Computed values

TmMn2Sn2 in I4/mmm, on the lattice of TmMn2Ge2 by PBEsol+U+SOC -> net moment 1.03 μB per atom
trigonal NaLiCuF₆ in P3̄1c, No. 163 by N12 (remark: doubtful: it includes the strain energy of another functional's geometry) -> energy of formation -1.90 eV per atom
calcite-type AlBO3 in R-3c by LDA -> volume 7.7 Å³ per atom [measured: volume 7.91 Å³/atom (diffraction)]
Mo2Ir3Co3 in Pm by r²SCAN -> reflectance at 589 nm 65.41 %, refractive index at 589 nm 5.480, extinction coefficient at 589 nm 4.623, refractive index at 193 nm 1.043, extinction coefficient at 193 nm 2.526
triclinic C₂₈H₂₆N₄S₄ in P1̄, No. 2 by LDA -> volume 9.3 Å³ per atom [measured: volume 10.55 Å³/atom (133 K, diffraction)]
monoclinic Ga₆PAs₅ in C2, No. 5 by MVS -> hole mass (harmonic mean over directions) 0.215 m_e
tetragonal Ti₂Fe₂RhPtAl₂ in P4̄m2, No. 115 by HSE06 (remark: doubtful: it includes the strain energy of another functional's geometry) -> energy of formation -0.72 eV per atom
hexagonal Sr₆Ca₆SnSi₅ in P6̄, No. 174, (0001) biaxial strain, ε = -0.75% by vdW-DF3-opt2 -> energy relative to the unstrained cell 0.835 meV/atom, mean in-plane stress, positive in tension -0.587 GPa
Sn3S4Se2, sheet, +1.5% biaxial strain in its plane by r²SCAN -> ionization potential 6.64 eV
trigonal Ti₂VSSe₅ in P3m1, No. 156 by r²SCAN+D3(BJ) -> net moment 0.12 μB per atom
trigonal Mn₂Co₃Zn in P3̄m1, No. 164 by SevenNet-0 (machine-learned potential) -> volume 11.8 Å³ per atom
Zr2TiPd2Ni2As4 in Pm by r²SCAN -> energy of formation -0.87 eV per atom